crystal, space group, case, method, remark, result, experiment
MnFeAl2, No. 63, "neutral manganese vacancy (V_Mn), 32-atom simulation cell, with respect to the elemental phases", r²SCAN, doubtful, defect formation energy -0.83 eV, -
NaCrF6, No. 225, "(001) facet, 8.1-Å-thick slab", GGA-PBEsol, -, magnetic moment per atom 0.12 μB per atom, -
RhAl8, No. 139, "(001) facet, 7.9-Å-thick slab", GGA-PBEsol, doubtful, N(E) within ~0.2 eV of E_F 0.372 states/eV per atom, -
hexagonal InGaO3, P63/mmc, "As substituting for Ga, 1 in 6", LDA, doubtful: it includes the strain energy of another functional's geometry, ΔE_sub 3.32 eV, -
lanthanum scandium oxide, No. 11, -, GGA-PBEsol, -, mean atomic volume 15.6 A^3/atom, LaScO3 (Pnma): volume = 13.31 Å³/atom (diffraction)
CrCoTe2Br2, No. 2, -, optB88-vdW, doubtful: it includes the strain energy of another functional's geometry, ΔE_f -0.46 eV/atom, -
Ba2Pt6GeAs, No. 166, "lead substituting for arsenic (Pb_As), 1 out of 4", GGA-PBEsol, -, N(E) within ~0.4 eV of E_F 0.411 states/eV per atom, -
Mo8Cr, I4/mmm, "(110) surface, 13.1 Å film", HSE06, -, calculated energy band gap 0.00 eV, -